Calculated properties

Compound; Space group; System; Functional; Atomic volume [Å3/atom]; experimental value
ZnBi; Pbca; -; PBEsol; 26.3; ZnBi (P63mc): volume 33.44 Å³/atom (diffraction)
La₂RuAlO₆; P4/mmm; at 8 GPa; MACE-MPA-0 (machine-learned potential); 11.5; -
VIrSi; F-43m; -; WC; 15.4; -
KBaHfNbO₆; F-43m; -; PBEsol; 13.5; -
In₂GaAlAs₄; Pmm2; -; PBE; 26.5; -
Rb₂Sn₂O₅; P4/mmm; -2.4% strain applied along the [100] axis; PBEsol; 16.5; -
TiO2; P6222; -; r²SCAN; 19.7; TiO2 (P42/mnm): volume 10.40 Å³/atom (diffraction)
Fe₂Co₃Ni₃; Pmmm; (001) plane strained biaxially by +4.5%; PBEsol; 10.8; -
ordered Hf₀.₂₅Zr₀.₇₅O₂; I-42m; -; PBE; 11.5; -
Ti₂N₂IBr; Pmm2; -; LDA; 18.2; -
Mg3O2S; P-3m1; -; PBE; 12.1; -
LiAgSe; P4/nmm; (001) plane strained biaxially by -2%; MACE-MPA-0 (machine-learned potential); 18.1; -